Calculated properties

We ran GGA-PBEsol on alpha-Cl2Hg3S2 and found that its volume per atom is 25.6 A^3/atom. When it is measured, the volume is 25.52 Å³/atom (diffraction). We ran HSE06 on tetragonal Ba2S2Se2V (No. 139) and found that its volume per atom is 26.2 A^3/atom.